Calculated properties

compound	symmetry	system	theory	remark	cell volume per atom [Å3/atom]	observed
Ba4Ge3S9Cl2	P63	-	HSEsol	-	28	volume = 27.96 Å³/atom (293 K, diffraction)
CuBa2TeO6	C2/m	-	SCAN	-	14	CuBa2TeO6 (I4/m): volume = 13.50 Å³/atom (diffraction)
α-Li3N	-	structure from r2SCAN relaxation	AFQMC	in a supercell of 24 atoms, carried to the infinite crystal by the RPA	11	volume = 11.36 Å³/atom (diffraction)
L21 VRu2Si	-	-	vdW-DF3-opt2	-	13	-
RbPb2Br5	I4/mcm	-	LAK	-	34	volume = 32.05 Å³/atom (diffraction)
L21 GaFeCo2	-	-	PBEsol	-	11	volume = 11.80 Å³/atom (diffraction)
L12 Rh3Th	-	-	r2SCANh	-	17	volume = 18.17 Å³/atom (diffraction)
Pb3BiP3O12	Cc	-	vdW-DF2	-	16	-